Simulation summary

With DFT (PBEsol), we obtain for half-Heusler CoZrSb (#216) a calculated bandgap energy of 1.08 eV.
With HSE06 hybrid DFT, we obtain for magnesium tantalate (#136) a calculated bandgap energy of 4.46 eV. In experiments on it, the optical gap is 4.28 eV (at an unstated temperature, from the absorption edge in transmission, on a single crystal).